DFT results

compound  symmetry  method  bulk modulus B [GPa]  measured
YRhPtSi2  P4/nmm  r2SCAN  171  -
Sc8PTe3S3  R-3m  r2SCAN  75  -
KAuI4  P21/c  r2SCAN+rVV10  15  -
TaV2C  Cmcm  r2SCAN  270  -
Ta6Mo2Rh  C2/m  r2SCAN  235  -
FeNiAs4  P2/m  r2SCAN  127  -
Ga₄PdSr₂Zn₃  P-4m2, no. 115  r2SCAN  63  -
Ni₂PtS₆  C2/m, no. 12  r2SCAN+rVV10  48  -
V5PdPt4  P4/mmm  r2SCAN  210  -
Au₂Cu₃La₂  C2/m, no. 12  r2SCAN  79  -
CoRh₂Sc₆  Fmmm, no. 69  r2SCAN  73  -
marcasite FeTe₂  -  r2SCAN  97  -
CuSi₄Zr₄  C2/m, no. 12  r2SCAN  150  -
C₉H₁₆ClCuNO₈  P-1, no. 2  r2SCAN+rVV10  23  -
BaZnSi  P-6m2  r2SCAN  48  -
C4H12F6N10Si  P-1  r2SCAN+rVV10  30  -
As₂GeSc₄Se  P2/m, no. 10  r2SCAN  87  -
Td-NbIrTe4  Pmn21  r2SCAN+rVV10  40  -
Ag₂Te  P-3m1, no. 164  r2SCAN+rVV10  40  Ag2Te (monoclinic beta-Ag2Te, P21/c): bulk modulus = 66.48 GPa (powder, 300 K, high-pressure XRD)
CaLa₁₁  P6/mmm, no. 191  r2SCAN  24  -
Ca₂CuGa₃Pd₄  P-4m2, no. 115  r2SCAN  98  -
YCrGeO5  Pbam  r2SCAN+U  186  -
ErHg  Pm-3m, no. 221  r2SCAN  78  -
Ba₂FeMgO₆  Fm-3m, no. 225  r2SCAN+U  126  -